Simulation summary

| crystal | symmetry | case | method | remark | result | experiment |
|---|---|---|---|---|---|---|
| CdP<sub>2</sub> | Pna2<sub>1</sub> | Ge incorporated on the P sublattice (GeP) (site 2 of 2), 1 in 16 | DFT-r2SCAN | - | calculated widest gap near the Fermi level 1.193 eV; calculated gap between filled and empty levels 0.000 eV | undoped CdP2 (phase not stated): band gap = 2.02 eV |
| C54 TiSi<sub>2</sub> | Fddd | (001)-oriented surface, 6.4 Å film | DFT-PBEsol | - | surface energy 2.15 J/m² | - |
| NiFeGeSi | P2<sub>1</sub> | (100)-oriented surface, 13.6 Å film | SevenNet-0 (machine-learned potential) | - | surface energy 0.73 J/m² | - |
| Co | Fd-3m | - | EAM (force field) | - | volume 12.2 Å³ per atom | Co (Fm-3m): volume = 11.13 Å³/atom (diffraction) |
| α-Ga<sub>2</sub>O<sub>3</sub> | - | neutral O vacancy defect (VO), 40-atom cell, Ga-rich | DFT-PBE | - | defect formation energy 1.49 eV | - |
| Ta<sub>2</sub>MgO<sub>6</sub> | P4<sub>2</sub>/mnm | (001)-oriented surface, 4.6 Å film | MACE-MPA-0 (machine-learned potential) | - | surface energy 2.32 J/m² | - |
| SnSiO<sub>4</sub> | C222<sub>1</sub> | (110)-oriented surface, 15.8 Å film | PBE0@PBE | - | electron affinity 5.01 eV | - |
| SnGeSTe | R3m | - | DFT-PBEsol | - | lattice constant a 4.106 Å; lattice constant c 20.48 Å; density 5.849 g/cm³; mean distance to the nearest neighbour 2.784 Å; shortest distance between two atoms 2.740 Å | - |
| WTa<sub>2</sub>CN<sub>2</sub> | Amm2 | (010)-oriented surface, 4.6 Å film | DFT-PBE | - | work function 4.31 eV | - |
| S phase (Al<sub>2</sub>CuMg) | - | (001)-oriented surface, 7.0 Å film | PET-MAD-S 1.6 (machine-learned potential) | - | surface energy 1.55 J/m² | - |
| GeSi<sub>3</sub>C<sub>3</sub>Sn | R3m | (11-20)-oriented surface, 8.4 Å film | DFT-PBE | - | electron affinity 4.32 eV | - |
| GaLi<sub>2</sub>PTe | P4/mmm | Si incorporated on the Ga sublattice (SiGa), 25% Si | DFT-PBE | doubtful | density of states within about 0.4 eV of the Fermi level 0.285 states/eV per atom | - |
| CoSc<sub>2</sub> | I4/mcm | (101)-oriented surface, 6.3 Å film | SevenNet-l3i5 (machine-learned potential) | - | surface energy 0.84 J/m² | - |
| Al3GaP2As2 | Pm | - | AM05 | doubtful: it includes the strain energy of another functional's geometry | energy of mixing from Al2PAs and Ga2PAs in the Pmn21 structure -0.336 meV/atom | - |
| SnZrSr<sub>2</sub>O<sub>6</sub> | I4/m | - | DFT-r2SCAN | doubtful | hole mass (harmonic mean over directions) 2.265 m_e | - |
| Sr2TiPbO6 | P4mm | - | DFT-PBE | - | volume 14.5 Å³ per atom | - |
| CuCa<sub>2</sub>O<sub>2</sub>Br<sub>2</sub> | I4/mmm | atomically thin sheet, 1 layer | PBE+D3(BJ) | - | work function 5.46 eV | - |
| Si5Ge11 | Pm | - | GFN1-xTB (tight binding) | - | volume 23.5 Å³ per atom | - |
| GaAlBP<sub>3</sub> | Pm | - | DFT-r2SCAN | doubtful: it includes the strain energy of another functional's geometry | energy of formation -0.37 eV per atom | - |
| PtCo | - | film, in (110) orientation,, about 11 Å thick, with Al for the outermost Pt | DFT-PBEsol | - | mean distance to the nearest neighbour 2.551 Å; height between the outermost atoms 9.178 Å; distance from a replaced site to the nearest atom of the rest of the film 2.562 Å | - |
| LuAuGe | P63mc | (11-20) surface, 8.9 Å film | DFT-r2SCAN | doubtful: it includes the strain energy of another functional's geometry | surface energy 1.40 J/m² | - |
| Cs<sub>2</sub>ClI | R-3m | (11-20)-oriented surface, 10.0 Å film | PBE0@PBE | - | ionization potential 6.21 eV | - |
| VTiHfN<sub>3</sub> | P3m1 | - | PET-MAD-S 1.6 (machine-learned potential) | - | bulk modulus 243 GPa | - |
| GaInNAs | P3m1 | - | DFT (LDA) | doubtful: it includes the strain energy of another functional's geometry | energy of formation -0.14 eV per atom | - |